Computed values

formula & symmetry & system & functional & remark & result & expt. \\
\hline
Al$_{2}$AsSb & No. 156 & under biaxial strain of -1% in the (0001) plane & DFT (PBEsol) & - & lattice parameter a 4.135 Å; c-axis lattice parameter 6.924 Å; mass per unit volume 4.061 g/cc; ⟨d$_{NN}$⟩ 2.511 Å; min. Sb–1NN distance 2.600 Å; longest Sb–X distance (X = first-shell neighbor) 2.665 Å & - \\
K3BaSe2Br & P4/mmm & - & SCAN & - & computed lowest direct band-gap energy E$_{dir}$ 1.242 eV & - \\
monoclinic lithium metatitanate & - & (100)-plane biaxial strain: +2%, cell clamped out of plane & DFT (PBEsol) & doubtful & CBM effective mass 1.80 m₀ & - \\
ZrSi$_{3}$C$_{4}$ & No. 156 & - & DFT (PBEsol) & - & CBM effective mass 0.23 m₀ & - \\
NiAs-type AuSn & - & - & DFT (PBEsol) & - & total density of states (TDOS) at E$_{F}$ 0.328 states/eV per atom; ⟨v$_{F}$⟩ 11.66 10⁵ m/s & - \\
HfZrSe$_{4}$ & - & nanosheet, using the HfZrS$_{4}$ cell parameters & WC & - & vacuum work function 5.2 eV & - \\
Ta$_{4}$NiAl$_{11}$ & No. 21 & - & EAM (force field) & doubtful: it relaxed to a cell whose proportions differ from the given one's by over 8% & cell volume per atom 18 Å3/atom & - \\
ScIn$_{2}$GaN$_{4}$ & No. 8 & - & SevenNet-0 (machine-learned potential) & - & cell volume per atom 15 Å3/atom & - \\
KMgSb & No. 129 & under biaxial strain of -3% in the (001) plane & DFT (PBE) & - & lattice parameter a 4.696 Å; c-axis lattice parameter 8.535 Å; mass per unit volume 3.267 g/cc; ⟨d$_{NN}$⟩ 3.131 Å; min. K–1NN distance 3.560 Å; longest K–X distance (X = first-shell neighbor) 3.821 Å & unstrained KMgSb (P4/nmm): a = 4.812, c = 8.202 Å \\
AuInS$_{2}$ & No. 156 & - & DFT (PBEsol) & without LO-TO splitting & ω$_{max}$(Γ) 291 cm^-1 & - \\
germanium (Ge) & - & - & DFT-LDA & - & bulk modulus B 73 GPa & bulk modulus 75 GPa (diamond, single crystal, adiabatic) \\
CdMnS$_{2}$ & No. 160 & - & DFT (PBEsol) & not the ground state & CBM effective mass 0.08 m₀ & - \\
TiSn$_{3}$S$_{4}$Se$_{4}$ & - & nanosheet & DFT (PBE) & doubtful & ionization energy 5.9 eV & - \\
alpha-GeSe & Pnma & +1.5% uniaxial strain along [001], other dimensions held & DFT-LDA & doubtful: it relaxed to a cell whose proportions differ from the given one's by over 8% & computed energy gap 0.3 eV & unstrained GeSe (Pnma): band gap 1.2 eV (optical) \\
In$_{3}$PAs$_{2}$ & No. 44 & - & GFN1-xTB (tight binding) & - & cell volume per atom 28 Å3/atom & - \\
Co$_{2}$Cu$_{3}$Al$_{5}$ & No. 123 & - & SevenNet-l3i5 (machine-learned potential) & - & ΔH$_{f}$ -0.4 eV/atom & - \\
TiNbN2 & C2/m & -2% biaxial strain in the (001) plane & DFT (PBEsol) & - & cell volume per atom 10 Å3/atom & - \\
FeCoMn$_{2}$ & No. 216 & - & DFT (PBE) & - & cell volume per atom 11 Å3/atom & - \\
ThCr2Si2-type SrPd$_{2}$Sb$_{2}$ & - & - & r2SCAN meta-GGA & - & mass per unit volume 7.587 g/cc; ⟨d$_{NN}$⟩ 2.850 Å; lattice parameter a 4.649 Å; c-axis lattice parameter 11.02 Å; average nearest-neighbor distance at the 5-coordinate Sb site 2.712 Å & a = 4.588, c = 10.737 Å (high-temperature form, ThCr2Si2 type) \\
TiVS$_{3}$Se & No. 156 & using the TiMoS$_{3}$Se cell parameters & DFT-LDA & - & magnetization M 0.0 μB per atom & - \\
ScGaY2N4 & P-42m & - & DFT (PBEsol) & without LO-TO splitting & ω$_{max}$(Γ) 595 cm^-1 & - \\
MoWO$_{5}$ & No. 38 & - & r2SCAN meta-GGA & doubtful: it includes the strain energy of another functional's geometry & ΔH$_{f}$ -2.2 eV/atom & - \\
Cs$_{2}$AgInI$_{6}$ double perovskite & - & - & DFT (PBE) & without LO-TO splitting & ω$_{max}$(Γ) 115 cm^-1 & - \\
Bi$_{5}$SbSe$_{6}$ & No. 156 & - & SevenNet-0+D3(BJ) (machine-learned potential) & - & cell volume per atom 29 Å3/atom & - \\